Simulation summary

orthorhombic ordered Sn₀.₅Si₀.₂₅Ge₀.₂₅O₂ (Immm), ε_biax = +1% in the (001) plane by PBE0@PBE → theoretical minimum direct energy gap 3.325 eV
tetragonal BaPbSn₂O₆ (P4/mmm), +1.6% biaxial strain in (001), no Poisson relaxation by GGA-PBE (remark: doubtful) → harmonic mean of the directional hole effective masses 1.341 m0, E_strained − E_unstrained 6.758 meV per atom
InAlO3 (R32) by GGA-PBEsol → CBM effective mass 0.26 m0
monoclinic LiGaW₂O₈ (P2/c) by GGA-PBEsol → cell volume per atom 10.7 Å³/atom
Y2O3 (P21/m), +0.75% biaxial strain in the (010) plane by PBE0@PBE → theoretical minimum direct energy gap 5.307 eV [experiment: unstrained Y2O3 (Ia-3): band gap = 5.6 eV (approximate)]
tetragonal BaLaMn₂O₆ (P4/mmm), without spin polarization by DFT-LDA (remark: doubtful: it includes the strain energy of another functional's geometry) → E − EFM (FM-initialized reference) 679.6 meV per Mn atom
cubic Li₂AgAl (Fm3̄m) by GGA-PBE (remark: without LO-TO splitting) → ω_max(Γ) 387 cm-1
trigonal In₂SSe₂ (P3m1) by PBE+D4 → cell volume per atom 24.7 Å³/atom
monoclinic ordered PtNiGe₀.₅Si₁.₅ (Pm), ε_biax = -2.4% in the (010) plane by GGA-PBEsol → unit-cell parameter a 5.270 Å, unit-cell edge length b 3.620 Å, c-axis lattice parameter 5.662 Å, density ρ 10.22 g/cm³, mean distance to the closest neighbouring atom 2.363 Å, distance from nickel to the closest atom in its first coordination shell 2.350 Å
InAl3 (P-6m2) by GGA-PBEsol → density ρ 4.331 g/cm³, mean distance to the closest neighbouring atom 2.864 Å, unit-cell parameter a 2.975 Å, c-axis lattice parameter 9.793 Å, avg. NN distance at the In site (12 neighbors) 3.067 Å
orthorhombic BAl₂As₂Sb (Imm2) by GGA-PBEsol (remark: doubtful) → CBM effective mass 0.33 m0
Sb2SeTe2, sheet by PBE+D3(BJ) → ionisation energy 5.03 eV
tetragonal ordered HgBr₀.₅I₀.₅ (I4mm) by rev-vdW-DF2 → formation enthalpy -0.50 eV per atom
2H-AgGaO2 (P63/mmc), -3.6% biaxial strain in the (0001) plane by GGA-PBE (remark: without LO-TO splitting) → ω_max(Γ) 672 cm-1 [experiment: unstrained AgGaO2 (3-layer polytype, R-3m): highest zone-centre phonon = 674 cm⁻¹ (powder, Raman)]
hexagonal ordered Ge₀.₇₅Si₀.₂₅ (P6̄m2) by r²SCAN → unit-cell parameter a 3.957 Å, c-axis lattice parameter 12.98 Å, density ρ 4.641 g/cm³, mean distance to the closest neighbouring atom 2.409 Å, distance from silicon to the closest atom in its first coordination shell 2.393 Å, longest center-to-vertex distance in the Si coordination polyhedron 2.415 Å
tetragonal BaSr₂Sn₃O₉ (P4/mmm), +3% biaxial strain in (001), no Poisson relaxation by rigid-ion Morse (force field) → E_strained − E_unstrained 25.62 meV per atom, mean in-plane stress (negative in compression) 9.215 GPa